| compound | symmetry | system | functional | remark | highest-frequency Γ mode without LO–TO splitting [1/cm] | experiment |
|---|---|---|---|---|---|---|
| coesite (SiO2) | C2/c | - | PBEsol | without LO-TO splitting | 1203 | SiO2 (P42/mnm): highest zone-centre phonon 966.2 cm⁻¹ (Raman) |
| VN | P63/mmc | +1% biaxial strain in the (0001) plane, other dimensions held | PBEsol | without LO-TO splitting | 705 | - |
| ordered Hg0.5Zn0.5Se0.5Te0.5 | R3m | - | Stillinger-Weber (force field) | without LO-TO splitting | 291 | - |
| H4InNF4 | I4/mcm | - | PET-MAD-S 1.6+D3(BJ) (machine-learned potential) | without LO-TO splitting | 3438 | - |